Computed values

| Crystal | Space group | Case | Theory | Volume per atom [Å3/atom] | experiment |
|---|---|---|---|---|---|
| Al4PAs3 | P-43m | - | PET-OMat-S (machine-learned potential) | 22.8 | - |
| BiSb3Se2Te4 | Cm, #8 | - | PBE+D3(BJ) | 30.2 | - |
| Hf4Co7Ge6 | Im-3m | -2.4% biaxial strain in the (110) plane | PBEsol | 13.2 | - |
| WMoO6 | P4/mmm | at 6 GPa | r2SCAN | 13.3 | - |
| Ga3PAs2 | Cm | Imm2 order | r2SCAN | 21.9 | - |
| AuCu I | - | -1% biaxial strain in the (001) plane | EAM (force field) | 14.0 | unstrained AuCu (P4/mmm): volume = 14.39 Å³/atom (diffraction) |
| GeBi2Sb2Se7 | P-3m1, #164 | - | rev-vdW-DF2 | 27.0 | - |
| HfZrTi2Si4 | Pmmm, #47 | at 6 GPa | r2SCAN | 15.4 | - |
| 21R-SiC | - | - | PET-OMat-S (machine-learned potential) | 10.5 | SiC (P3m1): volume = 10.35 Å³/atom (diffraction) |
| Ge2Sc2Te5 | P-3m1, #164 | P-3m1 order with 0% unlike pairs | rev-vdW-DF2 | 27.6 | - |
| Cd2SSe | Pmmn, #59 | at 1.5 GPa | rVV10 | 22.1 | - |
| SnGeSi2O8 | P321, #150 | P321 order with 0% unlike pairs | rigid-ion Morse (force field) | 19.2 | - |
| InGa2ScN4 | P-42m | - | LDA | 12.8 | - |
| TaMnCoAl | F-43m | -0.75% uniaxial strain along [110] | MACE-MPA-0 (machine-learned potential) | 13.1 | - |
| Ruddlesden-Popper Sr2SnO4 | I4/mmm, #139 | +2% biaxial strain in the (100) plane | PET-OMAD-S (machine-learned potential) | 15.2 | - |
| CuAsO | Pnma, #62 | - | SevenNet-l3i5 (machine-learned potential) | 14.9 | - |